Computed values

Q: What does PBEsol give for the (001) face of AuCuAl2 in P2_1/m, No. 11 (12.6 Å thin film)?
A: The electron work function is 4.64 eV.

Q: What does PBEsol give for the (001) face of pyrite-type ruthenium oxide (4.8 Å thin film)?
A: The mean NN distance is 1.866 angstrom, the distance between the top and bottom atomic planes of the slab is 3.745 angstrom and the minimum nearest-neighbour distance is 1.833 angstrom.

Q: What does PBE give for the (100) face of In2GaN3 in Cmc2_1, No. 36 (5.2 Å thin film)?
A: The mean NN distance is 2.028 angstrom, the distance between the top and bottom atomic planes of the slab is 3.362 angstrom and the minimum nearest-neighbour distance is 1.986 angstrom.

Task: estimate the PBEsol result for a neutral silicon monovacancy (site 2 of 2) in VSiC2 in P3m1, No. 156 (supercell size: 32 atoms) (remark: doubtful: the average over energy may be far from the value at the Fermi level itself, and can even change the other way).
Answer: near-Fermi-level density of states (DOS, window half-width ≈ 0.4 eV) 0.465 states/eV per atom

Q: What does PBEsol give for a neutral magnesium monovacancy in MgZnSi2N4 in Pc, No. 7 (supercell size: 32 atoms)?
A: The mean outward NN displacement Δr around the defect is 0.141 angstrom and the maximum change in position of a host atom is 0.212 angstrom.

Q: What does PBE+D3(BJ) give for the (11-20) surface of Sn3Si in P3m1 (8.8 Å film, hydrogen-capped) (remark: doubtful: it includes the strain energy of another functional's geometry)?
A: The surface formation energy with respect to the bulk and H2 molecules is 0.459 J/m^2.

Task: estimate the PBEsol result for InScAl4N6 in P3m1, No. 156.
Answer: lattice parameter along the a axis 3.237 angstrom and cell parameter along the c axis 15.69 angstrom

Task: estimate the MACE-MPA-0 (machine-learned potential) result for fct CoPt.
Answer: volume per atom 13.5 Å^3/atom
Experimentally, it has a volume of 13.34 Å³/atom (diffraction).

Task: estimate the LDA result for Pb substituting for Sn in Zr4CdSnC2 in P-6m2 (1 in 4).
Answer: substitutional energy 0.46 eV

Task: estimate the PBEsol result for Al6As3SbP2 in Cm, No. 8 (remark: doubtful).
Answer: electron band mass 0.31 mₑ

Task: estimate the PBE+D3 result for a neutral antimony monovacancy in rhombohedral antimony(III) selenide in R-3m, No. 166 (Se-rich case, periodic cell with 35 atoms) (remark: doubtful: it includes the strain energy of another functional's geometry).
Answer: formation energy 0.95 eV

Task: estimate the PBEsol result for vanadium replacing titanium (site 1 of 3) in Ti3HfCN3 in R3m, No. 160 (+4.5% biaxial strain in the (0001) plane, 1/12 doping).
Answer: substitutional energy 1.67 eV

Q: What does r2SCAN+rVV10 give for the (100) face of orthorhombic nickel germanide in Pnma, No. 62 (10.6 Å thin film)?
A: The near-Fermi-level density of states (DOS, window half-width ≈ 0.2 eV) is 0.413 states/eV per atom.

Q: What does PBE+rVV10L give for CoIrSi2 in Pmn21?
A: The near-Fermi-level density of states (DOS, window half-width ≈ 0.4 eV) is 0.438 states/eV per atom and the energy relative to the composition-weighted average of IrSi and CoSi in their Pnma forms is 12.54 meV atom⁻¹.

Q: What does PBEsol give for Se substituting for Cl in rock-salt NaCl in Fm-3m (1 in 27)?
A: The net spin magnetisation per cell is 1 Bohr magnetons and the highest spin magnetic moment among all atomic sites is 0.576 Bohr magnetons.

Task: estimate the MACE-MPA-0+D3(BJ) (machine-learned potential) result for bismuth replacing titanium in strontium titanium oxide in P4/mmm, No. 123 (-0.75% biaxial strain in the (001) plane, 1/8 doping).
Answer: substitutional energy 8.69 eV

Task: estimate the r2SCAN result for TiTaSi4 in C2/m.
Answer: lattice parameter along the a axis 13.80 angstrom, lattice constant b 3.528 angstrom, cell parameter along the c axis 7.166 angstrom, ρ_calc 6.494 g/cm3, mean NN distance 2.492 angstrom and cell angle beta (conventional cell) 90.07 °

Q: What does PBE give for oxygen replacing nitrogen in TaNbCN in P3m1, No. 156 (substituted fraction x = 1/9)?
A: The near-Fermi-level density of states (DOS, window half-width ≈ 0.4 eV) is 0.459 states/eV per atom.

Q: What does GLLB-SC give for a nanosheet of BiSbS3 in R3m, No. 160 (3L)?
A: The calculated bandgap energy is 1.03 eV.

Q: What does PBEsol give for a slab model of the (001) surface of iron monosilicide (around 9 angstroms thick, outermost iron swapped out for ruthenium)?
A: The near-Fermi-level density of states (DOS, window half-width ≈ 0.2 eV) is 0.941 states/eV per atom, the electron spin polarization in an energy window around E_F is -31.50 % and the highest spin magnetic moment among all atomic sites is 0.530 Bohr magnetons.

Task: estimate the PBE result for the (11-20) face of TiHfCN in R3m, No. 160 (7.8 Å thin film).
Answer: near-Fermi-level density of states (DOS, window half-width ≈ 0.2 eV) 0.274 states/eV per atom

Q: What does rSCAN give for the (001) face of orthorhombic strontium hydride (10.8 Å thin film) (remark: doubtful: it includes the strain energy of another functional's geometry)?
A: The surface energy per unit area is 0.60 J/m^2.

Q: What does LDA give for the (001) face of HZO in P2_1/c, No. 14 (10.7 Å thin film)?
A: The mean NN distance is 1.999 angstrom, the distance between the top and bottom atomic planes of the slab is 9.484 angstrom and the minimum nearest-neighbour distance is 1.947 angstrom.

Task: estimate the PET-OMAD-S (machine-learned potential) result for Ti2NP in R-3m, No. 166.
Answer: volume per atom 11.9 Å^3/atom